Computed values

crystal & symmetry & system & theory & calculated direct band gap [eV] & measured \\
\hline
AsGa₃P₂ & P3m1, trigonal & (0001) plane strained biaxially by -1.5% & r2SCAN0 & 3.255 & - \\
MgS & P6₃mc, hexagonal & initialized in the P63mc phase & HSE06 hybrid DFT & 4.558 & - \\
RbBaAs & P4/nmm & - & DD-r2SCANH & 1.770 & - \\
hexagonal GaTe & P6₃/mmc, hexagonal & uniaxial strain ∥ [11̄00]: +1.2% & r2SCAN meta-GGA & 1.060 & GaTe (P63/mmc): smallest direct gap 1.45 eV (film, optical transmission) \\